cadmium(II) selenide (space group R-3m)
functional: rev-vdW-DF2
directional harmonic mean hole mass ⟨1/mh*⟩⁻¹: 0.405 m0
observed: CdSe (P63mc): hole mass = 0.6 m_e

MnFe8Co3Pd4 (space group P4mm)
functional: PBEsol
DOS near EF (about ±0.4 eV): 0.954 states/eV per atom
electron spin polarization in an energy window around EF: -37.66 %
highest spin magnetic moment among all atomic sites: 2.991 μB

Cr6InSi (space group Pm-3), -1% biaxial strain in the (001) plane
functional: PBEsol
cell volume per atom: 12 Å3/atom

LaPdSn2 (space group Pnma)
functional: r2SCAN
density: 8.155 g/cm3
avg. NN distance rNN: 2.835 angstrom
a-axis length: 8.511 angstrom
b: 7.448 angstrom
lattice parameter c: 6.203 angstrom
average nearest-neighbor distance at the 17-coordinate La site: 3.616 angstrom

Ta2NbMo3 (space group R-3m)
functional: PBEsol
elastic stiffness coefficient c33: 334.7 GPa
elastic stiffness coefficient c44: 65.30 GPa
VRH Poisson's ratio: 0.364
longitudinal sound velocity vl (polycrystalline): 5.217 km/s
transverse wave speed cT in a polycrystalline solid: 2.413 km/s
Debye temperature derived from elastic moduli: 314.7 K

MoTa4 (space group R-3m)
functional: SG4
remark: without LO-TO splitting
highest Γ-point phonon frequency: 209 cm⁻¹

CaHfN2 (space group I41/amd), at the lattice parameters of CaTiN2
functional: PBEsol
DOS near EF (about ±0.2 eV): 0.025 states/eV per atom

As2In6N3Sb (space group Cm)
functional: SOGGA
remark: doubtful: it includes the strain energy of another functional's geometry
formation energy from the elements: 0.1 eV atom⁻¹

CdSe2Sn, freestanding sheet
functional: r2SCAN
remark: doubtful
CBM depth below vacuum: 4.4 eV

AlMn4 (space group I4/m)
functional: PET-OMat-S (machine-learned potential)
wavenumber of the lowest-lying optical phonon at the Brillouin zone centre (negative if imaginary): 175.1 cm⁻¹

O4SeTe (space group Ima2), (100) plane strained biaxially by -3%
functional: PET-OMAD-S (machine-learned potential)
cell volume per atom: 15 Å3/atom
observed: unstrained O4SeTe (P1): volume = 15.14 Å³/atom (diffraction)

R-13 (space group Cmc21)
functional: HSE06+D3
computed energy band gap: 8.7 eV

FeMg2O6Ru (space group R3), ordered, space group R3, 23% unlike pairs
functional: PBEsol
remark: doubtful
net spin moment: 0.2 μB per atom

P3SSc4 (space group Cmmm)
functional: HISS
DOS near EF (about ±0.2 eV): 0.169 states/eV per atom

ordered Cd0.75Zn0.25S0.5Te0.5 (space group R3m), (0001) plane strained biaxially by -0.5%
functional: HSE06
computed energy band gap: 0.9 eV

AsHSr (space group R3m), (0001) plane strained biaxially by -0.75%
functional: PBEsol+D3
cell volume per atom: 21 Å3/atom

ordered Hf0.5Ti0.5TaO4 (space group P2/m), under an applied pressure of 5 GPa
functional: TASK
DOS near EF (about ±0.4 eV): 0.241 states/eV per atom
electron spin polarization in an energy window around EF: 95.59 %
highest spin magnetic moment among all atomic sites: 0.964 μB

RhTeV (space group F-43m)
functional: PBEsol
Debye temperature derived from elastic moduli: 221.1 K

Cs2GeSe4Zn (space group P4/nbm)
functional: B3LYP
computed smallest valence-to-conduction band gap at the same k-point: 2.849 eV

CoPt (space group P-3m1), (0001) plane strained biaxially by -0.5%
functional: SevenNet-l3i5 (machine-learned potential)
remark: doubtful: it relaxed to a cell whose proportions differ from the given one's by over 8%
strain energy Es: 1.309 meV/atom
mean in-plane normal stress in the tension-positive convention: -3.087 GPa

Cr4Hf2MoTa (space group Pmmm), at the lattice parameters of TaNb2Cr4Mo
functional: MACE-MPA-0 (machine-learned potential)
bulk modulus K: 204 GPa

CuFeO4Sr2 (space group C2/m), under an applied pressure of 3 GPa
functional: PBE0
net spin moment: 0.0 μB per atom

PtSnTe4 (space group Imma)
functional: r2SCAN
cell volume per atom: 32 Å3/atom

tetragonal SRO327, (001) plane strained biaxially by -2.4%
functional: PBEsol
net spin moment: 0.1 μB per atom

AgAu3Cr2Pd2 (space group Fmmm)
functional: HSE06
formation energy from the elements: -0.2 eV atom⁻¹

ordered Hf2Fe2IrRhAl0.5In1.5 (space group Fmm2)
functional: r2SCAN
cell volume per atom: 15 Å3/atom

CdCl4Cu2 (space group I-42m), at the lattice parameters of Cu2ZnCl4
functional: HSE06
computed energy band gap: 2.6 eV

TlNa2Bi (space group Pmmn)
functional: PET-MAD-S 1.6 (machine-learned potential)
bulk modulus K: 20 GPa

C7H7Cl2CuN7 (space group P-1), at 3 GPa
functional: DD-r²SCANH
computed energy band gap: 3.9 eV

CuGeSiP3 (space group Cm), -2.25% biaxial strain in the (100) plane
functional: MS-B86bl
DOS near EF (about ±0.4 eV): 0.160 states/eV per atom

CN2O2Sm2 (space group P-3m1)
functional: PET-OMat-S (machine-learned potential)
cell volume per atom: 15 Å3/atom

NbRuIrCu (space group Pmmm), -1.2% biaxial strain in the (001) plane
functional: PET-OMAD-S (machine-learned potential)
cell volume per atom: 14 Å3/atom